{"formula": "PbCr2GeO6", "sg": "P4mm", "xc": "rev-vdW-DF2", "volume per atom [Å3/atom]": 12.5}
{"formula": "ordered Si0.5Ge0.5", "sg": "P-6m2", "xc": "revPBE", "volume per atom [Å3/atom]": 22.2}
{"formula": "ZrVH4", "sg": "R-3m", "xc": "PBEsol", "density of states at the Fermi level [states/eV per atom]": 0.491, "maximum spin magnetic moment on a single atom [μ_B]": 0.001}
{"formula": "CsSnClI2", "sg": "Pmmm", "case": "-0.5% uniaxial strain along [010]", "xc": "HSE06", "calculated band gap [eV]": 2.36}
{"formula": "LaLuO3", "sg": "P-3m1", "xc": "MACE-MPA-0 (machine-learned potential)", "lowest optical phonon frequency at Γ (imaginary shown as negative) [cm⁻¹]": 48.82}
{"formula": "SnGe7Se8", "sg": "Cm", "xc": "rev-vdW-DF2", "ΔEf [eV per atom]": -0.27}
{"formula": "O", "sg": "P3221", "xc": "HSE06", "calculated direct gap Eg,dir [eV]": 6.009}
{"formula": "Mg4As2Se", "sg": "P4/mmm", "xc": "SCAN", "density of states N(E) averaged over approximately EF ± 0.2 eV [states/eV per atom]": 0.397}
{"formula": "Y2CaSe4", "sg": "Fd-3m", "xc": "PET-OMAD-S (machine-learned potential)", "compression modulus [GPa]": 49}
{"formula": "NiAs2O6", "sg": "P-31m", "xc": "r2SCAN+rVV10", "calculated band gap [eV]": 2.63}
{"formula": "trimolybdenum silicide (Mo3Si)", "sg": "Fm-3m", "xc": "r2SCAN", "volume per atom [Å3/atom]": 14.7, "observed": "Mo3Si (Pm-3n): volume 14.61 Å³/atom (diffraction)"}
{"formula": "In5Al2N5Sb2", "sg": "R3m", "xc": "r2SCAN", "ΔEf [eV per atom]": -0.16}
{"formula": "Zr3N", "sg": "R-3c", "case": "-0.75% biaxial strain in the (0001) plane", "xc": "PBEsol", "unit cell dimension a [angstrom]": 5.569, "lattice parameter c [angstrom]": 15.65, "density [g/cc]": 6.820, "mean NN distance [angstrom]": 2.240, "min. N–1NN distance [angstrom]": 2.240, "maximum first-shell bond length around nitrogen [angstrom]": 2.240}
{"formula": "TaVMoO8", "sg": "Cm", "xc": "r2SCAN", "electron effective mass m* [m₀]": 1.24}
{"formula": "Mo2SSe2Te", "sg": "P3m1", "case": "P3m1 order with 27% unlike pairs", "xc": "PET-OMAD-S (machine-learned potential)", "remark": "doubtful: it includes the strain energy of another functional's geometry", "relative energy taking the P3m1 atomic ordering with 8% unlike-species pairs as zero [meV per atom]": 1.732}
{"formula": "Cd2SnGeO6", "sg": "R3", "xc": "HSE06@PBE", "calculated band gap [eV]": 2.08}